DFT results

At the r2SCAN+U level, LaFe3(BO3)4 (R32) shows a largest atom-resolved magnetic moment of 4.03 Bohr magnetons, a saturation magnetisation μ_0M_s of 0.00 T and a lowest energy among non-FM spin configurations, referenced to FM of -18 meV per magnetic atom.
According to r²SCAN, CsCaAs (#129) has a heat of formation of -1.1 eV atom⁻¹.
According to r²SCAN, Ba₂CuO₂Cl (#166) has a net spin moment of 0.0 μ_B/atom.
According to PBE, CaLu₂Te₄ (#166) has a heat of formation of -1.4 eV atom⁻¹.
According to r2SCANh, RbNbO₃ (#99) has a volume of 16 Å³/atom. As measured, RbNbO3 (P-1) has a volume of 17.27 Å³/atom (diffraction).
According to HSE06, Li5LuS4 (P-42m) has a calculated min. direct gap of 4.40 eV.
According to PBE, MgCu₂Ga (#225) has a volume of 14 Å³/atom.
According to r²SCAN, TlBa₂NbO₆ (#225) has a net spin moment of 0.0 μ_B/atom.